Mn2Mo3O8 in P63mc, #186
functional: LAK
spin magnetic moment μS on the manganese atom: 4.14 μB
spin magnetic moment μS on the molybdenum atom: 0.01 μB
observed: ordered moment 4.2 μB (for Mn, 2 K, neutron powder diffraction)

hexagonal close-packed Y
functional: PBEsol
sound velocity, longitudinal: 4.07 km/s
speed of sound (shear): 2.38 km/s
Debye temperature: 249 K
observed: longitudinal speed of sound 4.1 km/s (293 K), transverse speed of sound 2.52 km/s, Debye temperature 218 K

alpha-WCl6
functional: vdW-DF2
volume: 28 Å³/atom
observed: volume 25.50 Å³/atom (diffraction)

CdCl2-type NiI2 in R-3m, #166
functional: r2SCAN0
spin magnetic moment μS on the nickel atom: 1.64 μB
observed: ordered moment 1.6 μB (for Ni, at 4.2 K)